{"compound": "TlPtSe", "space_group": "P213", "method": "r2SCAN with spin-orbit coupling", "mean spin splitting at the Fermi level in r2SCAN [meV]": 46}
{"compound": "Cs2CaZnF6", "space_group": "Fm-3m", "method": "HSE06, on the structure from r2SCAN", "electronic permittivity in HSE06": 2.35}
{"compound": "LuYBi2O6", "space_group": "R3", "method": "HSE06", "computed band gap [eV]": 4.22}
{"compound": "DyBO3", "space_group": "P212121", "method": "r2SCAN", "energy of formation [eV/atom]": -3.36}
{"compound": "ordered Hf0.5Ti0.5F4", "space_group": "Cmmm", "method": "rev-vdW-DF2", "net moment [μB/atom]": 0.00}
{"compound": "Cu3TiTe2S2", "space_group": "Cmm2", "method": "r2SCAN", "volume [Å³/atom]": 22.9}
{"compound": "MoB2", "space_group": "Pmmn", "method": "r2SCAN", "volume [Å³/atom]": 9.5, "measured": "MoB2 (P6/mmm): volume 8.27 Å³/atom (diffraction)"}
{"compound": "Ti4AgC2I", "space_group": "P-6m2", "method": "r2SCAN+rVV10", "net moment [μB/atom]": 0.17}
{"compound": "Ti2AsPo2", "space_group": "R-3m", "method": "r2SCAN+rVV10", "net moment [μB/atom]": 0.00}
{"compound": "LiMgGa4", "space_group": "P-6m2", "method": "r2SCAN", "volume [Å³/atom]": 17.7}
{"compound": "NH4VO3", "space_group": "Pbcm", "method": "HSE06", "computed least direct gap [eV]": 4.79}
{"compound": "Mo4Ni3Al5B4", "space_group": "Pmmm", "method": "r2SCAN", "computed band gap [eV]": 0.00}
{"compound": "epsilon-VO(PO4)", "space_group": "Cc", "method": "r2SCAN", "density [g/cm³]": 3.29, "energy above competing phases [meV/atom]": -72, "cohesive energy [eV/atom]": 5.61}
{"compound": "YSiH", "space_group": "Cmcm", "method": "r2SCAN", "resistivity at 300 K of a square wire 8 nm wide in r2SCAN [μΩ cm]": 32.5}
{"compound": "MnFe7", "space_group": "R-3m", "method": "r2SCAN", "root-mean-square Fermi velocity [10⁵ m/s]": 4.38, "excess of the majority spin's squared plasma frequency over the minority's [eV²]": 14.2}
{"compound": "Na2AgSb", "space_group": "Cmcm", "method": "r2SCAN+rVV10", "computed least direct gap [eV]": 0.98}
{"compound": "NaIn2AlF6", "space_group": "Fm-3m", "method": "HSE06", "energy of formation [eV/atom]": -2.73}
{"compound": "Bi(C2O4)(OH)", "space_group": "Pnma", "method": "HSE06", "computed least direct gap [eV]": 4.52, "computed band gap with spin-orbit coupling [eV]": 4.02, "density [g/cm³]": 4.76, "energy above competing phases [meV/atom]": 69}
{"compound": "(HF)2(CO2)", "space_group": "Cm", "method": "the Bethe-Salpeter equation for an X-ray absorption spectrum (on r2SCAN's bands)", "cross-section at the first peak of the O K edge by the Bethe-Salpeter equation [Mb]": 6.376}
{"compound": "Li3Hg3Nb2O4", "space_group": "P-3m1", "method": "r2SCAN", "density [g/cm³]": 9.24, "energy above competing phases [meV/atom]": 82, "cohesive energy [eV/atom]": 4.26, "states at Fermi level [per eV per atom]": 0.10}
{"compound": "monoclinic Zn3(BO3)2", "method": "r2SCAN", "density [g/cm³]": 4.25, "cohesive energy [eV/atom]": 5.15}
{"compound": "BiSbS3", "space_group": "P21/m", "method": "HSE06", "computed band gap [eV]": 1.27}
{"compound": "LiZn3AsSe2", "space_group": "Imm2", "method": "a fit to the RPA's screening (on r2SCAN's bands)", "inverse range of the screening [Å⁻¹]": 1.20}
{"compound": "Ga2BAs3O12", "space_group": "C2", "method": "HSE06", "computed band gap [eV]": 5.92}
{"compound": "RbTaOCl4", "space_group": "C2", "method": "r2SCAN+rVV10", "remark": "without LO-TO splitting", "top optical phonon [cm-1]": 601}
{"compound": "MgIn2Se4", "space_group": "R-3m", "method": "r2SCAN+rVV10", "density [g/cm³]": 4.98, "cohesive energy [eV/atom]": 3.47}
{"compound": "demicheleite-(Cl) (BiSCl)", "space_group": "Pnma", "method": "HSE06", "computed least direct gap [eV]": 2.61, "measured": "band gap 1.89 eV (SbSI type)"}
{"compound": "ThPd4Ge12", "space_group": "Im-3", "method": "r2SCAN", "computed band gap [eV]": 0.00}
{"compound": "CsErZnTe3", "space_group": "Cmcm", "method": "PBEsol", "lowest frequency by PBEsol among the optical phonons at the zone's centre and the waves that double the cell [cm⁻¹]": 11}
{"compound": "BaAl2Si2", "space_group": "I4/mmm", "method": "r2SCAN", "share of sunlight that a flat surface absorbs [%]": 57, "plasmonic quality −ε1/ε2 at 555 nm": 0.00, "reflectance at 555 nm [%]": 47, "transmittance of daylight through a film 10 nm thick [%]": 25, "contrast of the reflectance between polarisations at 555 nm [points]": 4, "ratio of the second-greatest to the greatest of the three principal plasma energies": 1}
{"compound": "Bi(BF4)F2", "space_group": "P2_1", "method": "r2SCAN+rVV10", "remark": "without LO-TO splitting", "top optical phonon [cm-1]": 1096}
{"compound": "Ba2ZnTeO6", "space_group": "R-3m", "method": "HSE06", "computed least direct gap [eV]": 4.06, "density [g/cm³]": 6.64}